First-principles data

- Li4SSe in P4/mmm, neutral Se-on-S antisite, 48-atom cell, from the pure elements: r2SCAN meta-GGA formation energy 0.25 eV
- L12 Ir₃Nb: DFT-LDA density of states within about 0.4 eV of the Fermi level 0.424 states/eV per atom
- trigonal Sn₃TiS₈ in P3m1, neutral point defect V_S (site 1 of 8), 48 atoms/cell: r2SCAN+rVV10 net spin moment of the cell 2 μB, largest spin moment on one atom 0.542 μB
- fergusonite lanthanum niobate, point defect Se_O (site 2 of 2), 1-in-16 replacement: r2SCAN meta-GGA calculated widest gap near the Fermi level 2.627 eV, calculated gap between filled and empty levels 2.627 eV; vs lab value: undoped LaNbO4 (monoclinic fergusonite, C2/c): band gap = 4.35 eV (powder, UV-vis diffuse reflectance)
- tetragonal Sc₄YMg in P4/mmm: GGA-PBEsol lowest optical phonon at the zone centre (negative if imaginary) 82.64 cm⁻¹
- rhombohedral AlCrGaInO₆ in R3: GGA-PBEsol shear modulus (Hill average) 101.7 GPa, Young's modulus (Hill average) 262.3 GPa, elastic constant C11 375.9 GPa, elastic constant C12 167.0 GPa, elastic constant C13 129.9 GPa, elastic constant C33 292.3 GPa
- tetragonal CoRu₄Hf₅(110) surface in P4/mmm, 9.1 Å thick film: r2SCAN+rVV10 density of states within about 0.2 eV of the Fermi level 0.512 states/eV per atom
- rhombohedral ZnMg₄Se₅(112̄0) surface in R3m, 4.1 Å thick film: GGA-PBEsol calculated band gap 2.73 eV